First-principles data

Li2SrTe2 in #139; PET-OMAD-S (machine-learned potential) (remark: without LO-TO splitting); highest zone-center phonon frequency: 357 cm-1
monoclinic As2Se3, -3% uniaxial strain along [001], other dimensions held; r2SCAN+D3(BJ) (remark: without LO-TO splitting); highest zone-center phonon frequency: 286 cm-1
V2MoB6 in #191; PBEsol (remark: without LO-TO splitting); highest zone-center phonon frequency: 994 cm-1
ordered In0.8Al0.2N in #160; GFN1-xTB (tight binding) (remark: without LO-TO splitting); highest zone-center phonon frequency: 507 cm-1
AlCu2Pt in #119; MACE-MPA-0 (machine-learned potential) (remark: without LO-TO splitting); highest zone-center phonon frequency: 261 cm-1
SnHf2N in #160; PBEsol (remark: without LO-TO splitting); highest zone-center phonon frequency: 515 cm-1
tetragonal scheelite VBiO4; r2SCAN (remark: without LO-TO splitting); highest zone-center phonon frequency: 825 cm-1; vs experiment: VBiO4 (C2/c): highest zone-centre phonon = 831 cm⁻¹ (295 K, Raman scattering)
Sc3VP4 in P3m1; PET-OMat-S (machine-learned potential) (remark: without LO-TO splitting); highest zone-center phonon frequency: 358 cm-1
CdPbSTe in #8, on the lattice of PbGeSTe; PET-MAD-S 1.6 (machine-learned potential) (remark: without LO-TO splitting); highest zone-center phonon frequency: 265 cm-1
ZrSi2CGe2 in #44, +1.5% biaxial strain in the (100) plane; PBEsol (remark: without LO-TO splitting); highest zone-center phonon frequency: 813 cm-1
Ga2Al2LuN5 in #160; PBEsol (remark: without LO-TO splitting); highest zone-center phonon frequency: 767 cm-1
GeSi6C in #156, +1.5% biaxial strain in the (0001) plane, other dimensions held; GFN1-xTB (tight binding) (remark: without LO-TO splitting); highest zone-center phonon frequency: 508 cm-1
Sn2WZrS8 in #12; PBEsol (remark: without LO-TO splitting); highest zone-center phonon frequency: 354 cm-1
PtTa in #38; r2SCAN (remark: without LO-TO splitting); highest zone-center phonon frequency: 173 cm-1
ordered Ga0.25Al0.75P0.25As0.75 in #8, -0.5% biaxial strain in the (010) plane; PBEsol (remark: without LO-TO splitting); highest zone-center phonon frequency: 418 cm-1
GaSrB2O6 in #148, -1% biaxial strain in the (0001) plane; PBEsol (remark: without LO-TO splitting); highest zone-center phonon frequency: 1236 cm-1
Ti2Rh2SbAs in P-4m2; PBEsol (remark: without LO-TO splitting); highest zone-center phonon frequency: 290 cm-1
Ni3Cu2La in #191; MACE-MPA-0 (machine-learned potential) (remark: without LO-TO splitting); highest zone-center phonon frequency: 256 cm-1
ordered PbS0.2Te0.8 in #160; r2SCAN (remark: without LO-TO splitting); highest zone-center phonon frequency: 209 cm-1
RbBrF2 in R-3m, -2.25% biaxial strain in the (0001) plane, other dimensions held; vdW-DF3-opt1 (remark: without LO-TO splitting); highest zone-center phonon frequency: 461 cm-1
CuAuNa2Se2 in #12; r2SCAN (remark: without LO-TO splitting); highest zone-center phonon frequency: 323 cm-1
NbIr3 in Pm-3m, +2.25% biaxial strain in the (001) plane, other dimensions held; r2SCAN (remark: doubtful: differences from other cells or methods may come from unequal k-meshes, smearings or other settings; without LO-TO splitting); highest zone-center phonon frequency: 154 cm-1
ordered Mg0.5Zn0.5Al2O4 in #160; PET-MAD-S 1.6 (machine-learned potential) (remark: without LO-TO splitting); highest zone-center phonon frequency: 779 cm-1
Sn3O2I2 in #12; rVV10 (remark: without LO-TO splitting); highest zone-center phonon frequency: 389 cm-1
BiIn2Ni4Ti4Sb in #82; r2SCAN (remark: without LO-TO splitting); highest zone-center phonon frequency: 261 cm-1
Ni2LaSrSb2 in #164; r2SCAN (remark: without LO-TO splitting); highest zone-center phonon frequency: 217 cm-1
In2Ir in #12; MACE-MPA-0 (machine-learned potential) (remark: without LO-TO splitting); highest zone-center phonon frequency: 168 cm-1
ordered Mg0.25Hg0.5Zn0.25Se in #160, +2.4% uniaxial strain along [0001], other dimensions held; r2SCAN (remark: without LO-TO splitting); highest zone-center phonon frequency: 286 cm-1
hexagonal CdTe, +1.5% shear strain between [11-20] and [1-100]; PBEsol (remark: without LO-TO splitting); highest zone-center phonon frequency: 145 cm-1; vs experiment: unstrained CdTe (F-43m): highest zone-centre phonon = 141 cm⁻¹ (Raman scattering)
AgCuGeS2Te in #8, +3% biaxial strain in the (010) plane; PET-MAD-S 1.6 (machine-learned potential) (remark: without LO-TO splitting); highest zone-center phonon frequency: 340 cm-1
TaGe in #109, on the lattice of TaP; HSE06 (remark: without LO-TO splitting); highest zone-center phonon frequency: 321 cm-1
NbMoS3Se in P3m1; rVV10 (remark: without LO-TO splitting); highest zone-center phonon frequency: 397 cm-1